With DFT-PBE, we obtain for Li$_4$GeCS$_6$ in No. 8 (remark: without LO-TO splitting) a top optical phonon of 932 cm-1.
With DFT-PBE, we obtain for cubic perovskite SnHfO$_3$ a volume of 14 Å³/atom.
With DFT-PBEsol, we obtain for Mo$_4$GaTe$_8$ in No. 216 ((001)-plane biaxial strain: +2%) (remark: doubtful: the average over energy may be far from the value at the Fermi level itself, and can even change the other way) a density of states within about 0.4 eV of the Fermi level of 0.397 states/eV per atom and a spin polarisation near the Fermi level of -20.07 %.
With DFT-PBE, we obtain for a sheet of MoReS4 a density of states within about 0.2 eV of the Fermi level of 0.561 states/eV per atom.
Calculations on BaSrBi2Sb2 in Cm with r2SCAN+D3(BJ) yield a density of states within about 0.2 eV of the Fermi level of 0.461 states/eV per atom.
With DFT-PBE, we obtain for Ga$_4$Al$_3$P$_3$As$_4$ in No. 160 a volume of 22 Å³/atom.
Calculations on InGaO$_3$ in No. 155 ((10$\bar{1}$0)-plane biaxial strain: -0.75%) with DFT-PBE yield an energy relative to the unstrained cell of 1.218 meV/atom and a mean in-plane stress, positive in tension of -1.994 GPa.
Calculations on HfW$_3$C$_2$ in No. 194 ((0001)-plane biaxial strain: -1%) with PET-OMAD-S (machine-learned potential) yield a volume of 13 Å³/atom.
Calculations on Mo$_2$S$_3$Se in No. 164 (+1.5% shear, axes [1$\bar{1}$00] and [11$\bar{2}$0]) with PBE+D3(BJ) yield a hole mass (harmonic mean over directions) of 0.850 m_e, an energy relative to the unstrained cell of 1.056 meV/atom and a shear stress of 1.260 GPa.
Calculations on Rb2N2O3S3 in Pm with revPBE yield an energy of formation of -0.6 eV/atom.
Calculations on AlB2N3 in P3m1 with PBE+D3(BJ) yield a lattice constant a of 2.692 Å, a lattice constant c of 19.53 Å, a density of 2.456 g/cm³ and a mean distance to the nearest neighbour of 1.593 Å.
Calculations on SrCuPt in No. 74 with SevenNet-0 (machine-learned potential) (remark: without LO-TO splitting) yield a top optical phonon of 182 cm-1.
With GFN1-xTB (tight binding), we obtain for InGa3N4 in Pm (-1% uniaxial strain along [010]) an energy relative to the unstrained cell of 0.525 meV/atom and a uniaxial stress, positive in tension of -1.243 GPa.
With DFT-PBEsol, we obtain for Pb$_3$In$_2$O$_6$ in No. 139 (remark: without LO-TO splitting) a top optical phonon of 581 cm-1.
Calculations on SnSiO$_4$ in No. 4 (under uniaxial strain of +1.2% in the [100] direction) with DFT-r2SCAN yield a lattice constant a of 5.386 Å, a lattice constant b of 4.243 Å, a lattice constant c of 7.712 Å, a density of 3.973 g/cm³, a mean distance to the nearest neighbour of 1.736 Å and a shortest distance from Si to its first shell of neighbours of 1.613 Å.
With DFT-r2SCAN, we obtain for rocksalt SiC a volume of 8 Å³/atom. As measured, SiC (R3m) has a volume of 10.35 Å³/atom (diffraction).